Calculated properties

We ran PET-MAD-S 1.6 (machine-learned potential) on delta-tungsten mononitride (16 GPa) and found that its lowest Γ-point phonon frequency excluding acoustic modes (imaginary reported as negative) is 462.1 cm-1.
When PdWSi (Cm) (fixed WGeSi cell) is calculated with DFT-PBEsol, the near-Fermi-level density of states (DOS, window half-width ≈ 0.4 eV) is 0.602 states/eV per atom.
We ran DFT-PBEsol on RuCr3As4 (P2/m) and found that its magnetization M is 0.93 μB per atom.
When NbTa2CN2 (P3m1) is calculated with DFT-PBE, the a is 2.988 Å, the cell length c is 8.647 Å, the density ρ is 12.29 g/cm3 and the mean NN distance is 2.229 Å.
When BiGeSbTe4 (I-4m2) is calculated with PET-OMAD-S (machine-learned potential), the average volume per atom is 31.6 Å^3/atom.
When PdPtGeSi (P21/m) (+1% (100) biaxial strain, out-of-plane dimension fixed) is calculated with DFT-r2SCAN, the mean NN distance is 2.456 Å, the minimum first-shell distance around Si is 2.407 Å and the first-shell Si bond distance (max.) is 2.601 Å.
When WHfO5 (Pm) (+3% (100) biaxial strain, out-of-plane dimension fixed) is calculated with DFT-PBE, the average in-plane stress (tensile positive) is 9.281 GPa.
We ran DFT-PBEsol on ordered Mg0.5Cd0.5S0.5Se0.5 (Pmm2) (under biaxial strain of -2% in the (001) plane) and found that its first-shell Se bond distance (max.) is 2.607 Å and its out-of-plane strain normal to (001) is 2.919 %.
In experiments on BaSrTi2O6 (alloy, Pm-3m), the smallest direct gap is 3.96 eV (film, optical transmittance). We ran DFT-PBE on BaSrTi2O6 (Fm-3m) (-3% uniaxial strain along [111]) and found that its calculated direct gap E_g,dir is 1.698 eV.
We ran DFT-PBEsol on BiCu4LiO4 (C2) (under biaxial strain of -1.5% in the (001) plane) and found that its first-shell Li bond distance (max.) is 2.067 Å and its out-of-plane strain normal to (001) is 1.331 %.
In experiments on YPtSb (F-43m), the band gap is 0.16 eV (high-temperature resistivity). We ran DFT-HSE06 on half-Heusler yttrium platinum antimonide and found that its calculated direct gap E_g,dir is 1.018 eV.
We ran DFT-PBEsol on V4SrNa2O12 (P4/nbm) (under uniaxial strain of +3% in the [110] direction) and found that its calculated VBM–CBM gap is 3.00 eV.
When Ni5Fe2Mn (C222) (under biaxial strain of +1% in the (001) plane) is calculated with MEAM (force field), the strain energy is 2.212 meV per atom and the average in-plane stress (tensile positive) is 3.073 GPa.
When Co7Mn (Cmm2) is calculated with MACE-MPA-0 (machine-learned potential), the average volume per atom is 11.0 Å^3/atom.
We ran SevenNet-l3i5+D3(BJ) (machine-learned potential) on NbKS3 (R3m) and found that its average volume per atom is 23.0 Å^3/atom.
We ran optB86b-vdW on TlInV2O6 (R-3) (R-3 order with 100% unlike pairs) (remark: doubtful: it includes the strain energy of another functional's geometry) and found that its formation energy from the elements is -1.67 eV per atom.